Simulation summary

HfGe2Si3N8 (Pm), -0.8% biaxial strain in the (100) plane | r2SCAN | m<sub>e</sub>*: 0.41 m_0
HfZr<sub>2</sub>Ti<sub>2</sub>N<sub>5</sub> (No. 160), +0.75% biaxial strain in the (0001) plane | PBEsol (remark: doubtful) | strain energy: 1.820 meV atom⁻¹
CdMg<sub>5</sub>Te<sub>6</sub> (No. 5), +1% uniaxial strain along [010] | PET-MAD-S 1.6 (machine-learned potential) | strain energy: 0.577 meV atom⁻¹ | uniaxial stress (+ tensile, − compressive): 0.644 GPa
Ba<sub>2</sub>TiRuO<sub>6</sub> (No. 123), -3% biaxial strain in the (001) plane | WC | net magnetic moment μ: 0.00 μB per atom
In3GaN4 (P3m1), +3.6% biaxial strain in the (10-10) plane, other dimensions held | PBEsol | calculated bandgap: 0.00 eV
Ti<sub>2</sub>WN<sub>3</sub> (No. 71) | LDA | electronic DOS in a window of about ±0.2 eV centered on the Fermi energy: 0.443 states/eV per atom
Ba<sub>2</sub>LaTi<sub>3</sub>O<sub>8</sub> (No. 123) | PW91 | lowest zone-centre optic mode frequency (negative when imaginary): 78.45 cm-1
indium monobismuthide (InBi) (No. 129) | LDA | mean atomic volume: 28.9 Å³/atom [expt.: volume = 29.88 Å³/atom (diffraction)]
Pb<sub>2</sub>TiZrO<sub>6</sub> (No. 225) | MACE-MPA-0 (machine-learned potential) | mean atomic volume: 13.6 Å³/atom
TiW<sub>4</sub> (No. 69) | PBEsol | unit-cell parameter a: 3.146 Å | lattice parameter b: 4.478 Å | cell length c: 22.29 Å | mass density: 16.57 g/cm3 | average nearest-neighbor distance ⟨d<sub>NN</sub>⟩: 2.723 Å | minimum distance from W to its nearest neighbors: 2.720 Å
Sr<sub>2</sub>ZrSnO<sub>6</sub> (No. 12) | PBE (remark: doubtful) | orientationally averaged effective hole mass (harmonic average): 2.181 m_0
NbAg (No. 65), on the lattice of MoAg | WC | calculated bandgap: 0.00 eV
Ni<sub>8</sub>Ge<sub>5</sub>Si<sub>3</sub> (No. 6) | PBEsol | electronic DOS in a window of about ±0.4 eV centered on the Fermi energy: 0.311 states/eV per atom
Fe<sub>4</sub>Mn (No. 69) | LDA (remark: doubtful: it includes the strain energy of another functional's geometry) | E<sub>f</sub>: 0.04 eV/atom
KLaHf<sub>2</sub>O<sub>6</sub> (No. 225) | PBE (remark: doubtful) | m<sub>e</sub>*: 3.67 m_0
rock-salt TaC (Fm-3m) | optB88-vdW | mean atomic volume: 11.2 Å³/atom [expt.: volume = 11.04 Å³/atom (diffraction)]
CaSrTi<sub>2</sub>O<sub>6</sub> (No. 123) | MACE-MPA-0 (machine-learned potential) | E<sub>f</sub>: -3.26 eV/atom
Hf<sub>3</sub>Sn<sub>3</sub>N<sub>8</sub> (No. 174) | r2SCAN | elastic constant C<sub>33</sub>: 265.5 GPa | elastic constant C<sub>44</sub>: 33.61 GPa
MoNb2N3 (P4/mmm) | revPBE | electronic DOS in a window of about ±0.4 eV centered on the Fermi energy: 0.540 states/eV per atom
Mg<sub>2</sub>ZnO<sub>3</sub> (No. 164) | PBE+D3 (remark: doubtful; without LO-TO splitting) | top zone-centre optical mode: 611 cm-1
MoFeGa<sub>2</sub>Ge<sub>2</sub> (No. 115) | LDA (remark: doubtful) | spin polarization around the Fermi energy: -13.03 %
LaYH6O6 (P-6), on the lattice of YInH6O6 | PBEsol | lowest zone-centre optic mode frequency (negative when imaginary): -262.6 cm-1 | orientationally averaged electronic relative permittivity ε<sub>r</sub>,∞: 3.605 | static refractive index n(0) averaged over directions: 1.899 | optical birefringence (extraordinary minus ordinary): 0.061
CrTiCN (No. 8), +3.6% uniaxial strain along [010], other dimensions held | revPBE | electronic DOS in a window of about ±0.4 eV centered on the Fermi energy: 0.255 states/eV per atom | largest local magnetic moment (spin contribution): 1.989 μ_B
PtNiAl<sub>2</sub> (No. 4), +0.8% biaxial strain in the (010) plane | MACE-MPA-0 (machine-learned potential) | strain energy: 1.525 meV atom⁻¹ | average in-plane normal stress (+ tensile, − compressive): 2.204 GPa
AlMo (No. 65) | LDA | electronic DOS in a window of about ±0.2 eV centered on the Fermi energy: 0.586 states/eV per atom
ZrSi<sub>5</sub>Ge<sub>6</sub> (No. 156) | r2SCAN (remark: doubtful) | electronic DOS in a window of about ±0.4 eV centered on the Fermi energy: 0.149 states/eV per atom
CoAg<sub>2</sub>Al<sub>5</sub> (No. 164), +1.6% uniaxial strain along [0001], other dimensions held | PBE | net magnetic moment μ: 0.08 μB per atom
NiMoP<sub>2</sub> (No. 194) | PBEsol | mean atomic volume: 13.2 Å³/atom
ReTe2, sheet | PBEsol | E<sub>vac</sub> − E<sub>F</sub>: 3.80 eV
strontium titanium oxide (SrTiO<sub>3</sub>) (No. 99), -0.8% biaxial strain in the (001) plane | MACE-MPA-0 (machine-learned potential) (remark: without LO-TO splitting) | top zone-centre optical mode: 562 cm-1 [expt.: unstrained SrTiO3 (cubic perovskite, Pm-3m): highest zone-centre phonon = 546.1 cm⁻¹ (single crystal, 300 K, FTIR reflectivity)]
Sc<sub>2</sub>AlN<sub>3</sub> (No. 164) | PET-MAD-S 1.6 (machine-learned potential) | elastic constant C<sub>44</sub>: 156.1 GPa
CoCu (No. 187) | RPBE | calculated bandgap: 0.00 eV